## La2Zr2O7 (lanthanum zirconium oxide) (#227)
DFT (r2SCAN) results
volume: 14.4 Å³ per atom
experiment: volume 14.35 Å³/atom (diffraction)

## FeCoP (Pnma)
DFT (r2SCAN) results
volume: 10.8 Å³ per atom

## Zr10Sn3Si3 (zirconium tin silicide) (#189)
DFT (r2SCAN) results
volume: 21.1 Å³ per atom

## Ca2IrB (P-3m1)
DFT (r2SCAN) results
volume: 20.5 Å³ per atom

## Er4Cu(C2O4)2(HPO3)4(OH)·7H2O (P1)
DFT (r2SCAN) results
volume: 10.3 Å³ per atom

## intermetallic BaAcAl6 (#51)
DFT (r2SCAN) results
volume: 25.2 Å³ per atom

## AgGaTeS (#24)
r²SCAN+rVV10 results
volume: 25.2 Å³ per atom

## intermetallic MgCuAl2 (#63)
DFT (PBEsol) results
volume: 16.2 Å³ per atom
experiment: volume 16.55 Å³/atom (diffraction)

## intermetallic BaAu2 (#191)
r²SCAN+rVV10 results
volume: 27.6 Å³ per atom
experiment: volume 27.44 Å³/atom (diffraction)

## Ti2Cu3P4 (titanium copper phosphide) (#6)
DFT (r2SCAN) results
volume: 15.2 Å³ per atom

## ErOsSi (erbium osmium silicide) (#129)
DFT (r2SCAN) results
volume: 18.9 Å³ per atom

## PrRu3B2 (praseodymium ruthenium boride) (#191)
DFT (r2SCAN) results
volume: 13.5 Å³ per atom
experiment: volume 13.38 Å³/atom (diffraction)

## TiNb4Si3 (titanium niobium silicide) (#140)
DFT (r2SCAN) results
volume: 15.8 Å³ per atom

## epsilon1-Cu3Ge (Pmmn)
DFT (r2SCAN) results
volume: 12.4 Å³ per atom

## RbLaV2O7 (rubidium lanthanum vanadium oxide) (#194)
DFT (r2SCAN) results
volume: 21.7 Å³ per atom

## NiZr2S4 (Pm)
DFT (r2SCAN) results
volume: 19.4 Å³ per atom

## intermetallic Sc4MgNi2Pd2 (#139)
DFT (r2SCAN) results
volume: 17.4 Å³ per atom

## ZrCu2P2 (P-3m1)
r²SCAN+rVV10 results
volume: 15.3 Å³ per atom

## NiBN (P-3m1)
DFT (r2SCAN) results
volume: 8.7 Å³ per atom

## CsSn2I5 (cesium tin iodide) (#140)
r²SCAN+rVV10 results
volume: 40.5 Å³ per atom

## KPtSb (potassium platinum antimonide) (#194)
r²SCAN+rVV10 results
volume: 29.5 Å³ per atom

## CeNiGe (cerium nickel germanide) (#62)
DFT (r2SCAN) results
volume: 18.7 Å³ per atom
experiment: volume 18.83 Å³/atom (diffraction)

## intermetallic Ca5Au3 (#140)
DFT (PBE) results
volume: 28.3 Å³ per atom
experiment: volume 27.83 Å³/atom (diffraction)

## intermetallic YZrNi2 (#59)
DFT (r2SCAN) results
volume: 18.3 Å³ per atom